cubic O4Pb3Sr (Pm-3m) by r2SCAN+rVV10 -> volume 17.2 Å³ per atom
trigonal Al3CoCuNi (P3m1) by r2SCAN+rVV10 -> volume 11.9 Å³ per atom
rock-salt YS (Fm-3m) by PET-OMAD-S (machine-learned potential) -> volume 20.3 Å³ per atom; vs measured: volume 20.65 Å³/atom (diffraction)
GeSi2 (I41/amd) by r2SCAN -> volume 20.9 Å³ per atom
rhombohedral ordered Cd0.75Hg0.25S0.5Se0.5 (R3m) by MS-PBEl -> volume 27.8 Å³ per atom
Mg2NF (I41/amd), at 20 GPa by r2SCAN -> volume 9.4 Å³ per atom; vs measured: Mg2NF (I41/amd) at ambient pressure: volume 11.00 Å³/atom (diffraction)
orthorhombic Al5TaTi2 (Pmmm) by PBEsol -> volume 15.7 Å³ per atom
Ta5Pt (Cmmm) by PBEsol -> volume 17.1 Å³ per atom
WAl2 (Cmcm) by HSE06 -> volume 15.0 Å³ per atom
tetragonal AgCdCuGeTe4 (I-4) by r2SCAN -> volume 30.4 Å³ per atom
tetragonal AlK2Te4Tl (I-42m) by SevenNet-0 (machine-learned potential) -> volume 36.0 Å³ per atom
tetragonal AgCu2SbTe4 (I-42m) by LDA -> volume 28.5 Å³ per atom
tetragonal O4WZn (I4_1/a) by r2SCAN+rVV10 (remark: doubtful: it relaxed to a cell whose proportions differ from the given one's by over 8%) -> volume 10.9 Å³ per atom; vs measured: O4WZn (P2/c): volume 11.03 Å³/atom (diffraction)
tetragonal PdPt7Si4 (I-42m) by mBEEF -> volume 14.9 Å³ per atom
triclinic BrCl5InSr2Tl (P1) by vdW-DF-cx -> volume 33.5 Å³ per atom
Ba3Y (Pmm2) by r2SCAN -> volume 51.9 Å³ per atom
trigonal F2O6Sb2Ti (P-3) by SevenNet-l3i5+D3(BJ) (machine-learned potential) -> volume 15.5 Å³ per atom
trigonal HfSn2Te6 (P-3m1) by optB88-vdW -> volume 33.5 Å³ per atom
MgCu2GeO4 (I-4) by PBEsol -> volume 11.7 Å³ per atom
tetragonal Ir3PdY4 (P4/mmm) by r2SCAN+SOC -> volume 20.3 Å³ per atom
TaNi2Ga (Fm-3m) by PBEsol -> volume 12.9 Å³ per atom; vs measured: volume 13.05 Å³/atom (diffraction)
tetragonal GeSiW (I4mm) by PBEsol -> volume 14.1 Å³ per atom
orthorhombic K2PtSe2 (Immm) by PET-MAD-S 1.6+D3(BJ) (machine-learned potential) -> volume 26.3 Å³ per atom
Mg2Cd2HgSe5 (Imm2) by HSE06 -> volume 28.0 Å³ per atom
wurtzite InP (P6_3mc), -4.5% biaxial strain in the (10-10) plane by PET-OMAD-S (machine-learned potential) -> volume 24.1 Å³ per atom; vs measured: unstrained InP (F-43m): volume 25.03 Å³/atom (diffraction)
rhombohedral GeS2Sr (R-3m) by r2SCAN -> volume 23.9 Å³ per atom
rhombohedral ordered Rb0.5Na0.5Br (R-3m) by LDA -> volume 30.1 Å³ per atom
orthorhombic AsSc4Se3 (Cmmm), +1% biaxial strain in the (001) plane by r2SCAN+rVV10 -> volume 20.5 Å³ per atom
Ag2HgZrSTe3 (Cm) by r2SCAN -> volume 31.4 Å³ per atom
KYS2 (P-3m1) by PET-OMat-S (machine-learned potential) -> volume 26.6 Å³ per atom; vs measured: KYS2 (R-3m): volume 25.54 Å³/atom (293 K, diffraction)
tetragonal BaIn2Sb (P4mm) by PBEsol -> volume 32.2 Å³ per atom
IrRhCuGa (F-43m) by optB86b-vdW -> volume 13.3 Å³ per atom